We ran GGA-PBE on CsRbPtCl3Br3 (space group R3m) and found that its compression modulus is 9 GPa.
When AlNb3 (space group Fm-3m) is calculated with PET-MAD-S 1.6 (machine-learned potential), the compression modulus is 141 GPa. Measurements on AlNb3 (Pm-3n) find a bulk modulus of 177 GPa (powder).